ordered Mg$_{0.75}$Hg$_{0.25}$S (P$\bar{4}$3m, no. 215) (at p = 3 GPa) was studied in PBEsol, where its cell volume per atom equals 22.1 Å³ per atom.
In the lab, AlN (P63mc) shows a volume of 10.43 Å³/atom (diffraction). wurtzite AlN (P63mc) was studied in r2SCAN, where its cell volume per atom equals 10.4 Å³ per atom.
Within BEEF-vdW, InTlCuAgSe$_4$ (I$\bar{4}$, no. 82) is found to have a ΔE$_f$ of -0.31 eV/atom.
Within optB88-vdW, Sn$_3$Rh$_4$Nb$_4$Sb (P$\bar{4}$3m, no. 215) (lattice parameters set to Nb$_4$Rh$_4$Bi$_3$Sb values) is found to have a density of electronic states g(E) within roughly 0.4 eV on either side of the Fermi level of 1.020 states/eV per atom.
Sr2InO3F (P4/nmm) was studied in HISS, where its cell volume per atom equals 15.5 Å³ per atom.
Rb4KH5 (R-3m) (-2% biaxial strain in the (0001) plane) was studied in PBEsol (remark: without LO-TO splitting), where its highest Γ-point phonon frequency equals 763 cm-1.
Within LDA, SnTiGe2Te2 (P4mm) is found to have a softest optical mode frequency at q = 0 (negative if unstable) of 34.02 cm-1.
Zn6TiO8 (Fm-3m) (+1.5% uniaxial strain along [111], other dimensions held) was studied in PBEsol, where its low-frequency dielectric constant equals 33.9.
C40 VSi$_2$ (P6$_4$22, no. 181) was studied in rSCAN, where its density of electronic states g(E) within roughly 0.2 eV on either side of the Fermi level equals 0.545 states/eV per atom.
Within rVV10, AgCuNi$_2$C$_8$N$_8$ (Amm2, no. 38) (remark: doubtful) is found to have a cell volume per atom of 15.9 Å³ per atom.
Within HSE06, Cd$_2$PbSeTe$_2$ (Cm, no. 8) (uniaxial strain ∥ [010]: +1.5%) is found to have a theoretical band-gap energy of 1.76 eV.
Within r2SCAN, PtIr (P4/mmm, no. 123) is found to have a ρ$_0$ × λ (∥ c) of 3.530 10⁻¹⁶ Ω m².
NaLi3Be2S4 (Cm) (at 2 GPa) was studied in DSH, where its theoretical min. direct gap equals 6.029 eV.
Within PET-MAD-S 1.6 (machine-learned potential), NaGaAs (C2/m) (at 3 GPa) is found to have a softest optical mode frequency at q = 0 (negative if unstable) of 85.69 cm-1.
YBrCl$_2$ (P1, no. 1) was studied in r2SCAN0, where its theoretical band-gap energy equals 6.40 eV.
Within SG4, Cu$_2$Ni$_3$La (P6/mmm, no. 191) is found to have a cell volume per atom of 14.2 Å³ per atom.
BiBaSbO$_6$ (P312, no. 149) was studied in r2SCAN+D3(BJ)-ATM, where its average electron effective mass equals 0.51 m₀.
Within HISS, Ga$_7$P$_2$As$_3$Sb$_2$ (R3m, no. 160) (lattice parameters set to In$_7$P$_2$As$_3$Sb$_2$ values) is found to have a theoretical band-gap energy of 0.00 eV.
Mo$_3$Zr$_2$N$_5$ (P$\bar{6}$m2, no. 187) was studied in r2SCAN, where its cell volume per atom equals 10.9 Å³ per atom.
AuNiTi$_2$ (P4mm, no. 99) was studied in SCAN, where its density of electronic states g(E) within roughly 0.2 eV on either side of the Fermi level equals 0.739 states/eV per atom and its average Fermi velocity equals 2.930 10⁵ m/s.
Within r2SCAN, B$_4$PAsSb$_2$ (Pmm2, no. 25) (at p = 2 GPa) (remark: without LO-TO splitting) is found to have a highest Γ-point phonon frequency of 717 cm-1.
Within PBEsol+D3, Zn$_2$SrCl$_4$F$_2$ (C2/m, no. 12) (remark: doubtful: it includes the strain energy of another functional's geometry) is found to have a ΔE$_f$ of -1.98 eV/atom.
Within HSE06, Sc$_2$PBi (P6$_3$/mmc, no. 194) ((11$\bar{2}$0) biaxial strain, ε = +1.5%) (remark: without LO-TO splitting) is found to have a highest Γ-point phonon frequency of 295 cm-1.
TaNbWSi6 (P2) was studied in r2SCAN+SOC, where its cell volume per atom equals 14.1 Å³ per atom.
Within r2SCAN, LaBa (P$\bar{3}$m1, no. 164) (lattice parameters set to BaSr values) (remark: doubtful) is found to have a bulk resistivity at room temperature of 240.9 μΩ-cm.
Within WC, KNaPH (P3m1) is found to have a cell volume per atom of 22.4 Å³ per atom.
AgAlTi$_2$ (P4/mmm, no. 123) was studied in EAM (force field), where its maximum zone-centre vibrational frequency of the computational cell equals 280.5 cm-1 and its E$_{mix}$ (ref. TiAl and TiAg, both P4/mmm) equals -7.361 meV atom⁻¹.
Within r2SCAN+rVV10, CuPt$_3$Mo$_4$ (Cmm2, no. 35) is found to have a density of electronic states g(E) within roughly 0.2 eV on either side of the Fermi level of 0.618 states/eV per atom.
NiPtGeSi (Pmm2, no. 25) (at p = 7.5 GPa) was studied in PBEsol+DMFT, where its largest persistent d-electron local moment in the paramagnet equals 0.030 μB, its largest instantaneous d-shell magnetic moment equals 0.971 μB and its quasiparticle mass renormalization equals 1.066.
Within r2SCAN, Al$_2$GaPAs$_2$ (Immm, no. 71) is found to have a cell volume per atom of 17.7 Å³ per atom.
Within BEEF-vdW, PdSrH$_2$ (R$\bar{3}$m, no. 166) is found to have a ΔE$_f$ of -0.49 eV/atom.
Within Stillinger-Weber (force field), Cd3ZnS2Te2 (R3m) (remark: without LO-TO splitting) is found to have a highest Γ-point phonon frequency of 409 cm-1.